- NiAl (Pm-3m), (100) surface, outer planes as cut: Al/Ni/Al/Ni at depths of 0.0/1.4/2.9/4.3 Å: optB88-vdW//rev-vdW-DF2 (remark: not checked against measurements) E_vac − EF 4.17 eV; vs measured: NiAl (Pm-3m): work function = 4.8 eV (single crystal, (110) face)
- PtAl2(311) (Fm-3m), outer planes as cut: Pt/Al/Al/Pt at depths of 0.0/0.4/1.3/1.8 Å: RPBE//rev-vdW-DF2 (remark: not checked against measurements) E_vac − EF 4.13 eV
- Mo5Si3(110) (I4/mcm), outer planes as cut: Si2/Mo2/Si/Mo2 at depths of 0.0/1.0/1.1/2.1 Å, axes: 9.7 × 9.7 × 4.9 Å: RPBE//rev-vdW-DF2 (remark: not checked against measurements) E_vac − EF 4.68 eV
- Ru(0001) covered with two pseudomorphic monolayers of Pt: r2SCAN+rVV10 (remark: the added element's arrangement is assumed) E_vac − EF 5.85 eV
- Cu/W(110) surface alloy with 0.25 ML Cu in the top layer: r2SCAN+rVV10 (remark: the added element's arrangement is assumed) E_vac − EF 4.79 eV
- Al3Sc (Pm-3m), (110) surface, outer planes as cut: Al2/AlSc/Al2/AlSc at depths of 0.0/1.4/2.9/4.3 Å: optB88-vdW//rev-vdW-DF2 (remark: not checked against measurements) E_vac − EF 4.21 eV
- TaSi2(10-11) (P6422), outer planes as cut: Ta/TaSi/Si/Si at depths of 0.0/0.6/1.1/1.7 Å: rev-vdW-DF2 (remark: not checked against measurements) E_vac − EF 3.96 eV; vs measured: TaSi2 (P6222): work function = 4.71 eV (298 K)
- Al3Ti(001) (I4/mmm), outer planes as cut: AlTi/Al2/AlTi/Al2 at depths of 0.0/2.2/4.3/6.5 Å, axes: 3.8 × 3.8 × 8.6 Å: optB88-vdW//rev-vdW-DF2 (remark: not checked against measurements) E_vac − EF 4.43 eV
- Co/Cu(111) surface alloy with 0.25 ML Co in the top layer: RPBE (remark: the added element's arrangement is assumed) E_vac − EF 4.58 eV
- Ni2Si(001) (Pnma), outer planes as cut: Si/Ni/Ni/Si at depths of 0.0/0.4/1.2/1.6 Å, axes: 5.0 × 3.7 × 7.0 Å: r2SCAN+rVV10//rev-vdW-DF2 (remark: not checked against measurements) E_vac − EF 4.99 eV; vs measured: Ni2Si (Pnma): work function = 4.94 eV
- Al(401) (Fm-3m), unreconstructed (100) vicinal: PBEsol (remark: not checked against measurements) E_vac − EF 4.26 eV; vs measured: Al (Fm-3m): work function = 4.28 eV (clean metal electrode)
- CuAl (C2/m), (110) surface, outer planes as cut: Al/Cu/Cu/Cu at depths of 0.0/0.2/0.6/1.0 Å, axes: 12.1 × 4.1 × 6.9 Å: RPBE//rev-vdW-DF2 (remark: not checked against measurements) E_vac − EF 4.27 eV
- Ti5Si3(10-10) (P63/mcm), outer planes as cut: Si2/Si2/Ti2/Ti2 at depths of 0.0/1.4/1.8/2.3 Å: optB88-vdW//rev-vdW-DF2 (remark: not checked against measurements) E_vac − EF 5.22 eV; vs measured: Ti5Si3 (P63/mcm): work function = 3.71 eV
- RhSi (Pnma), (100) surface, outer planes as cut: Si/Rh2/Si/Si at depths of 0.0/1.0/2.1/2.8 Å, axes: 5.6 × 3.1 × 6.4 Å: rev-vdW-DF2 (remark: not checked against measurements) E_vac − EF 5.01 eV
- VSi2(10-13) (P6222), outer planes as cut: V2/Si/Si2/V at depths of 0.0/0.3/0.6/0.9 Å: rev-vdW-DF2 (remark: not checked against measurements) E_vac − EF 4.01 eV; vs measured: VSi2 (P6222): work function = 3.2 eV (298 K)
- MoSi2, (1 1 -1)-oriented surface, C11b structure, unreconstructed, vicinal to (110), second lowest-energy edge termination in PBEsol at midway chemical potentials, whose least coordinated atom is Si with 5 neighbours, stoichiometric: RPBE on rescaled PBEsol geometries (remark: not checked against measurements) E_vac − EF 4.32 eV
- Cu/Ir(111) surface alloy with 0.25 ML Cu in the top layer: PBEsol (remark: the added element's arrangement is assumed) E_vac − EF 5.45 eV
- CoSi2(221) (Fm-3m), outer planes as cut: Si2/Co/Si2/Co at depths of 0.0/0.4/0.9/1.3 Å: rev-vdW-DF2 (remark: not checked against measurements) E_vac − EF 5.21 eV; vs measured: CoSi2 (Fm-3m): work function = 4.62 eV (polycrystal)
- Pt2Si(103) (I4/mmm), outer planes as cut: Si/Pt/Pt/Si at depths of 0.0/0.4/1.3/1.8 Å, axes: 4.0 × 4.0 × 6.0 Å: r2SCAN+rVV10//rev-vdW-DF2 (remark: not checked against measurements) E_vac − EF 4.95 eV; vs measured: Pt2Si (I4/mmm): work function = 5.6 eV (approximate mid-value of reported values)
- CuAl2(100) (I4/mcm), outer planes as cut: Al2/Cu2/Al2/Al2 at depths of 0.0/1.0/1.9/3.0 Å, axes: 6.0 × 6.0 × 4.9 Å: RPBE//rev-vdW-DF2 (remark: not checked against measurements) E_vac − EF 4.32 eV
- Ta (Im-3m), (3 3 -2) surface, unreconstructed, vicinal to (110): PBEsol (remark: not checked against measurements) E_vac − EF 4.03 eV
- PdAl(110) (P213), outer planes as cut: Pd/Pd/AlPd/Al at depths of 0.0/0.3/1.0/1.7 Å: r2SCAN+rVV10//rev-vdW-DF2 (remark: not checked against measurements) E_vac − EF 4.53 eV
- Rh2Si(110) (Pnma), outer planes as cut: Rh/Rh/Si/Si at depths of 0.0/0.4/0.6/0.8 Å, axes: 5.5 × 3.9 × 7.4 Å: RPBE//rev-vdW-DF2 (remark: not checked against measurements) E_vac − EF 4.48 eV
- WSi2(001) (I4/mmm), C11b, 15.6 Å slab model, (1×1) relaxed, interlayer d = 1.32 Å at the cleavage plane, Si terminating layer on each face: r2SCAN E_vac − EF 4.63 eV; vs measured: WSi2 (I4/mmm): work function = 4.7 eV (approximate mid-value of reported values)